Computed values

| Formula | Space group | Theory | Result | experiment |
|---|---|---|---|---|
| BaCu2Ga | R-3m, #166 | r²SCAN | unscreened plasma energy of free electrons 5.21 eV; least unscreened plasma energy over polarisations 2.27 eV; lowest plasmon 3.01 eV; width of clear window above plasmon 0.00 eV; plasmonic quality −ε1/ε2 at 633 nm 0.58; sunlight absorbed by an opaque piece 40 % | - |
| Co6Sn5B2 | P-62m | r²SCAN | electrons per atom (filled shells, Co 3d) 8.0; band centre from the Fermi level (filled shells, Co 3d) -1.90 eV; electrons per atom (filled shells, Sn 5s) 1.4; band centre from the Fermi level (filled shells, Sn 5s) -7.73 eV; electrons per atom (filled shells, Sn 5p) 2.6; band centre from the Fermi level (filled shells, Sn 5p) -4.09 eV | - |
| C16H17BrN2O4 | P-1, #2 | r2SCAN+rVV10 | distance to the next valence band 0.06 eV | - |
| Be2As2O7 | C2/c | r²SCAN | electron density of states mass 0.57 m_e; effective density of conduction states at 300 K 1.1e+19 per cm³; distance to the next conduction band 1.15 eV; hole mass 6.0 m_e; hole density of states mass 11 m_e; effective density of valence states at 300 K 9.4e+20 per cm³ | - |
| Cd(NO3)(OH)·H2O | Pbca | r2SCAN+rVV10 | volume 10.1 Å³/atom | volume = 10.44 Å³/atom (diffraction) |
| V2W3Cr2 | R-3m | r²SCAN | interband ε2 (0.5 eV) 60; interband ε2 (0.75 eV) 44; interband ε2 (1 eV) 48; interband ε2 (1.25 eV) 40; interband ε2 (1.5 eV) 34; interband ε2 (2 eV) 29 | - |
| BaCa7Mg5 | Imm2, #44 | r²SCAN | shear modulus 10.8 GPa; Young's modulus 27.8 GPa; Poisson ratio 0.29; density 1.91 g/cm³; hydrostatic bulk modulus 21.8 GPa; universal anisotropy index 0.65 | - |
| La2Pt3GaAl4 | P-4m2, #115 | r²SCAN | electrons per atom (filled shells, La 5d) 2.1; band centre from the Fermi level (filled shells, La 5d) -2.44 eV; electrons per atom (filled shells, La 4f) 0.2; band centre from the Fermi level (filled shells, La 4f) -1.91 eV; electrons per atom (filled shells, Pt 5d) 9.0; band centre from the Fermi level (filled shells, Pt 5d) -3.68 eV | - |